Formula  Space group  System  measured  Functional  Bulk modulus B [GPa]
antifluorite Be2B  Fm-3m  -  bulk modulus 126 GPa (ceramic, ultrasonic velocity)  r2SCANh  150
CuAs₂O₄  P4₂/mbc  -  -  vdW-DF-cx  34
Cr  Im3̄m  -  bulk modulus 160 GPa (298 K)  LAK  135
CoP₃ (cobalt phosphide)  Im3̄  -  bulk modulus 152 GPa (skutterudite)  revPBE  143
MnAl2O4 spinel  Fd-3m  on the r2SCAN+U structure  bulk modulus 200 GPa (single crystal, Brillouin scattering)  RPA  196
Gd₃Ga₅O₁₂ (gadolinium gallium oxide)  Ia3̄d  -  bulk modulus 173.02 GPa (garnet, single crystal, 293 K, Hill average of single-crystal constants, adiabatic, ultrasonic pulse)  vdW-DF3-opt2  162
Au  Fm3̄m  -  bulk modulus 172 GPa  PET-OMat, Reuss's bound at 300 K, on a structure that the potential relaxed and DFT didn't  116
zircon-type LuPO4  I41/amd  -  bulk modulus 169.3 GPa (Hill average of elastic constants measured by Brillouin scattering)  vdW-DF2  139
Ti₂AlC MAX phase  -  -  bulk modulus 139.6 GPa (polycrystal, 298 K, resonant ultrasound spectroscopy)  rev-vdW-DF2  141
pyrite-type NiS₂  Pa3̄  -  bulk modulus 109 GPa (vaesite, isothermal, linear P-V fit to 4 GPa, static compression)  AM05  121
stolzite (PbWO₄)  -  -  bulk modulus 66 GPa (powder, equation of state fitted to measured pressure-volume data)  LAK  78
BN  F4̄3m  -  bulk modulus 400 GPa (cubic)  vdW-DF3-opt2  378
beta-Ga₂O₃  -  -  bulk modulus 202 GPa (β)  PET-OMAD, Reuss's bound at 300 K, on a structure that the potential relaxed and DFT didn't  158
FeSiO3  Pbca  -  bulk modulus 101 GPa (ferrosilite (orthopyroxene))  r2SCAN, Reuss's bound, as under hydrostatic pressure  84
elpasolite Cs₂AgBiBr₆  -  -  bulk modulus 27.3 GPa  r2SCAN+rVV10  28
quartz-type GaAsO₄  -  -  -  HSEsol, Reuss's bound, as under hydrostatic pressure  33
hexagonal HfB₂  -  -  bulk modulus 210 GPa (298 K, derived from measured Young's and shear moduli; common value for TiB2, ZrB2 and HfB2)  BLYP  233
filled skutterudite LaRu₄Sb₁₂  -  -  bulk modulus 98 GPa  PET-OMat, Reuss's bound at 300 K, on a structure that the potential relaxed and DFT didn't  86
zircon-type TbPO₄  -  -  -  BLYP, under hydrostatic pressure  122
rock-salt NaF  -  -  bulk modulus 49 GPa (cubic, polycrystal, 293 K)  BEEF-vdW  44
BaZnF₄ (barium zinc fluoride)  Cmc2₁  -  -  HSE06  61
PrFe4P12  Im-3  -  -  PBE0  168
ThMn12-type TiBe₁₂  -  -  bulk modulus 136 GPa (ceramic, ultrasonic velocity)  MS2  130
rutile ZnF2  P42/mnm  -  bulk modulus 105 GPa  HSE06  108
Ca₂CuO₃ (calcium copper oxide)  Immm  -  -  optB88-vdW  119
YbTe (ytterbium telluride)  Fm3̄m  -  bulk modulus 46 GPa (298 K)  LDA  50
titanite-type CaSi₂O₅  -  -  bulk modulus 178.2 GPa (single crystal, single-crystal X-ray diffraction to 5.9 GPa)  BEEF-vdW, Reuss's bound, as under hydrostatic pressure  154
titanite (CaTiSiO₅)  C2/c  -  bulk modulus 131.4 GPa (titanite structure, A2/a, isothermal, high-pressure phase, fit to data above 3.6 GPa, K' fixed at 4, high-pressure X-ray diffraction)  optB88-vdW, Reuss's bound, as under hydrostatic pressure  125
skutterudite CoAs3  Im-3  -  bulk modulus 101 GPa (skutterudite)  r2SCAN  126
RbTi₂(PO₄)₃  R3̄c  -  bulk modulus 104 GPa (R-3c, single crystal, high-pressure single-crystal XRD)  r2SCAN+D4  128
BaSO₄  Pnma  -  bulk modulus 58.9 GPa (barite)  PBE  50
HoVO4  I41/amd  -  bulk modulus 143 GPa (powder, high-pressure X-ray diffraction in argon)  optB88-vdW  141